{"compound": "alpha-NiS", "method": "PBE+D2", "average volume per atom [Å³/atom]": 13.0, "expt.": "volume = 13.71 Å³/atom (300 K, diffraction)"}
{"compound": "trigonal TiSiC2", "space_group": "P3m1, #156", "method": "r2SCAN", "average volume per atom [Å³/atom]": 11.7}